## Zn$_2$SnGeAs$_4$ in No. 82
PET-OMat-S (machine-learned potential) results
energy of formation: -0.17 eV/atom

## PdSeO$_4$ in No. 15, +3.6% uniaxial strain along [100], other dimensions held
DFT-PBEsol results
remark: without LO-TO splitting
top optical phonon: 796 cm-1

## GaB$_2$P$_3$ in No. 156, at 16 GPa
DFT-HSE06 results
calculated smallest direct gap: 2.029 eV

## K$_2$MnCl$_4$Br$_2$ in No. 139, +2.4% biaxial strain in the (001) plane
DFT-r2SCAN results
volume: 27.6 Å³/atom

## Ga5AlP3Sb3 in P3m1
PET-MAD-S 1.6 (machine-learned potential) results
remark: without LO-TO splitting
top optical phonon: 432 cm-1

## wurtzite BP, -1.2% uniaxial strain along [0001]
HISS results
calculated band gap: 2.05 eV
experiment: unstrained BP (sphalerite): band gap = 2.1 eV (298 K, approximate)

## hexagonal Sb$_2$Te in No. 164, +3% biaxial strain in the (0001) plane
r2SCAN+rVV10 results
density of states within about 0.2 eV of the Fermi level: 0.061 states/eV per atom
energy relative to the unstrained cell: 13.24 meV/atom
mean in-plane stress, positive in tension: 2.226 GPa

## AuSnSb in P213
DFT-PBEsol results
energy of formation: -0.15 eV/atom

## Ba$_3$SrZn$_2$P$_2$Sb$_2$ in No. 6
MGGAC results
hole mass (harmonic mean over directions): 0.284 m_e

## Nb3Se2Te4 in P3m1
DFT-r2SCAN results
density of states within about 0.2 eV of the Fermi level: 0.998 states/eV per atom

## ScSi$_2$NbO$_8$ in No. 119
DFT-r2SCAN results
remark: without LO-TO splitting
top optical phonon: 1049 cm-1

## ScRhAu2 in P4/mmm, -3% uniaxial strain along [110]
DFT-r2SCAN results
remark: doubtful
energy relative to the unstrained cell: 7.325 meV/atom

## Bi$_2$O$_2$Se in No. 139, +3.6% shear strain between [100] and [001]
DFT-HSE06 results
calculated smallest direct gap: 2.116 eV

## SrRh2Zn in R-3m
WC results
density of states within about 0.2 eV of the Fermi level: 0.792 states/eV per atom
mean Fermi velocity: 2.138 10⁵ m/s

## Al$_2$O$_3$ in No. 160
DFT-PBEsol results
remark: without LO-TO splitting
top optical phonon: 848 cm-1
experiment: Al2O3 (corundum, R-3c): highest zone-centre phonon = 751 cm⁻¹ (ceramic, Raman backscattering)

## LuNbO$_4$ in No. 12
PET-MAD-S 1.6 (machine-learned potential) results
volume: 14.7 Å³/atom